DFT results

DFT-PBEsol gives GaAlAg4Y6 (C2/m) a bulk modulus B0 of 74 GPa. MS2 gives ZrTi3Ta2Ge4 (Amm2) a N(E) within ~0.4 eV of EF of 0.497 states/eV per atom. SevenNet-l3i5+D3(BJ) (machine-learned potential) predicts that an atomically thin sheet of Sr2TeBr2 (R-3m) (3 layers) has a cleavage energy of 0.2 J/m^2. DFT (r2SCAN) predicts that Ti2ZrN3 (C2/m) has an average distance between Zr and its 6 nearest neighbours of 2.220 Å. SevenNet-0+D3(BJ) (machine-learned potential) predicts that SnZrSSe3 (Pm) has a lowest zone-center optical phonon frequency (negative if imaginary) of 38.57 cm⁻¹. hybrid DFT (HSE06) gives a (010)-oriented surface of CoZr2S4 (Cm) (7.2 Å film) a highest spin magnetic moment among all atomic sites of 1.872 Bohr magnetons. DFT (LDA) gives a (10-10)-oriented surface of Al3In2PdY3 (P-62m) (18.5 Å film) a N(E) within ~0.2 eV of EF of 0.540 states/eV per atom. HSE06+D3(BJ) predicts that a neutral tin-on-selenium antisite (site 1 of 8) in Pt3Sn2S2Se8 (P3m1) (45-atom cell, from the pure elements) (remark: doubtful: it includes the strain energy of another functional's geometry) has an energy of formation of 1.5 eV. DFT (r2SCAN) gives a neutral Cd vacancy (site 1 of 5) in Cd5Zn2Se3Te4 (R3m) (42-atom cell, from the pure elements) an energy of formation of 3.7 eV. DFT (r2SCAN) gives a (001)-oriented surface of Ni3La2Si2 (C2/m) (11.9 Å film) a surface formation energy of 1.4 J/m^2. DFT-PBEsol predicts that TiNbMoZn (P4mm) has a lowest zone-center optical phonon frequency (negative if imaginary) of 144.6 cm⁻¹. hybrid DFT (HSE06) predicts that Bi2Mn2Ca (P2_1/m) (remark: not the ground state) has a N(E) within ~0.4 eV of EF of 0.206 states/eV per atom, a spin polarisation in the vicinity of the Fermi level of -35.80 % and a highest spin magnetic moment among all atomic sites of 4.715 Bohr magnetons. In the lab, Bi2Mn2Ca (trigonal CaAl2Si2-type, P-3m1) shows an ordered moment of 3.85 μB (for Mn, neutron diffraction). WC gives Sc4Hf5ZrCo4 (P1) a N(E) within ~0.4 eV of EF of 1.135 states/eV per atom. DFT-PBEsol predicts that CoZrHfSi2 (C2/m) has a N(E) within ~0.2 eV of EF of 0.672 states/eV per atom, a Voigt–Reuss–Hill shear modulus of 103.9 GPa, an isotropic Young's modulus in the Voigt–Reuss–Hill (VRH) scheme of 260.1 GPa, a Poisson's ratio (Voigt–Reuss–Hill average) of 0.252, a polycrystalline P-wave velocity of 6.142 km s⁻¹ and a shear sound speed (polycrystalline) of 3.538 km s⁻¹. hybrid DFT (HSE06) gives V2Ir3Al (P4/mmm) a N(E) within ~0.2 eV of EF of 0.583 states/eV per atom. WC predicts that the (11-20) surface of RbIrTe2 (R-3m) (10.3 Å film) has a conduction band minimum below the vacuum level of 3.2 eV.